Crystal; Symmetry; System; measured; Theory; Remark; Result
FeSi-type RuGe; -; ε_biax = -1.5% in the (001) plane; -; PBEsol; -; atomic volume 13.9 Å³/atom
trigonal selenium; -; -; volume 27.26 Å³/atom (diffraction); PBE+D3(BJ); -; atomic volume 24.4 Å³/atom
BiAs5Se2Te7; -; sheet; -; LDA; -; calculated band-gap energy 0.43 eV
VWO4; Cmmm, orthorhombic; at a pressure of 5 GPa; -; LDA; -; "density of electronic states g(E) within roughly 0.2 eV on either side of the Fermi level 0.540 states/eV per atom; maximum local spin moment 0.001 μ_B"
LaAgSb2; P4/nmm, tetragonal; biaxially strained by +2.4% in the (100) plane, cell otherwise fixed; -; r2SCAN; doubtful; density of electronic states g(E) within roughly 0.2 eV on either side of the Fermi level 0.208 states/eV per atom
ZrNI; R-3m; -; -; rev-vdW-DF2; -; calculated band-gap energy 0.68 eV
ReSSe; P3m1, trigonal; -; -; r²SCAN+rVV10; -; formation energy -0.27 eV/atom
HfO2; Pca21; +3% biaxial strain in the (001) plane, other dimensions held; -; LDA; -; CBM effective mass 1.81 m₀
Nb2VRe; P2/m; -; -; LDA (VWN); -; "density of electronic states g(E) within roughly 0.2 eV on either side of the Fermi level 0.739 states/eV per atom; mean Fermi speed 5.178 10⁵ m/s"
ordered ZnS0.75Se0.25; P3m1, trigonal; -; -; GLLB-SC; -; directional harmonic mean hole mass ⟨1/m_h*⟩⁻¹ 0.427 m₀
Mn3RhN; Pm-3m, cubic; ε_biax = +3.6% in the (001) plane; -; r2SCAN; doubtful; calculated band-gap energy 0.00 eV
α-Ga4GeO8; -; -; -; LDA; -; directional harmonic mean hole mass ⟨1/m_h*⟩⁻¹ 3.157 m₀